Ce4Si3S12 (R3c): theory against experiment

Density. Experiment gives 4.028 g/cm³ (trigonal, X-ray density). Calculations give 3.97 g/cm³ with r2SCAN meta-GGA.

Volume. Experiment gives 22.33 Å³/atom (diffraction). Calculations give 22.67 Å³/atom with r2SCAN meta-GGA.

Band gap. Experiment gives 2.38 eV (trigonal). Calculations give 0.84 eV with r2SCAN meta-GGA and 3.00 eV with HSE06 hybrid DFT.